Calculated properties

HSE06 run on TaFe2 in Fd-3m finished: D(E) averaged from about 0.2 eV below to about 0.2 eV above EF = 0.466 states/eV per atom, spin polarization P close to the Fermi level = 56.87 %, polycrystalline shear modulus in the Voigt-Reuss-Hill approximation = 91.27 GPa, Young's modulus (Voigt–Reuss–Hill average) = 231.8 GPa, elastic stiffness c11 = 280.1 GPa, elastic stiffness c12 = 111.7 GPa [measured: TaFe2 (P63/mmc): Young's modulus 282 GPa (nanoindentation)]
HSE06 run on ZnPbHg4S2Se4 in Cm finished: enthalpy of formation = -0.38 eV per atom
r2SCAN run on SrMg5Te6 in C2/m finished: harmonic average of the effective mass of holes over crystal directions = 0.350 m_0
r2SCAN run on TiCu2 in Cmcm, uniaxially strained by +1.5% along [001] finished: a-axis lattice constant = 7.899 Å, b-axis length = 4.504 Å, unit-cell parameter c = 4.443 Å, crystal density = 7.352 g/cc, average nearest-neighbor distance = 2.562 Å, minimum distance from Ti to its nearest neighbors = 2.562 Å
AM05+SOC run on LaAu2 in Cmmm finished: D(E) averaged from about 0.4 eV below to about 0.4 eV above EF = 0.712 states/eV per atom
HSE06 run on MnFe4Pt3 in Pm, biaxial ε∥ = -1%, (001) plane finished: D(E) averaged from about 0.4 eV below to about 0.4 eV above EF = 0.323 states/eV per atom, highest spin magnetic moment among all atomic sites = 3.914 μB
BLYP+D3 run on Cd3Zn3SSe5 in Cm finished: harmonic average of the effective mass of holes over crystal directions = 0.270 m_0
SevenNet-l3i5 (machine-learned potential) run on B4P3Bi in Amm2 finished: polycrystalline shear modulus in the Voigt-Reuss-Hill approximation = 98.31 GPa, Young's modulus (Voigt–Reuss–Hill average) = 236.6 GPa, Poisson's ratio from the Hill-averaged bulk and shear moduli = 0.203, longitudinal wave velocity of the polycrystalline aggregate = 7.097 km s⁻¹, polycrystalline transverse sound velocity = 4.330 km s⁻¹, θD from elastic constants = 595.6 K
r2SCAN run on Ni3N2 in R-3c finished: crystal density = 7.287 g/cc, average nearest-neighbor distance = 1.951 Å, a-axis lattice constant = 5.009 Å, unit-cell parameter c = 12.84 Å, mean distance d_avg of the 4 nearest atoms from the Ni site = 1.973 Å [measured: Ni3N2 (phase not stated): density 6 g/cm³ (prepared by cathode sputtering in N2, pycnometry under petroleum)]
PBEsol run on Ta3Co4Ge2Si2 in Immm finished: θD from elastic constants = 459.4 K
WC run on CN in Pnnm finished: bulk modulus = 347 GPa [measured: bulk modulus 365 GPa (single crystal, single-crystal XRD on decompression)]
OFR2 run on CrMoP2 in P-6m2, ordering with P-6m2 symmetry, 6% of pairs unlike (remark: doubtful: it includes the strain energy of another functional's geometry) finished: enthalpy of formation = -0.54 eV per atom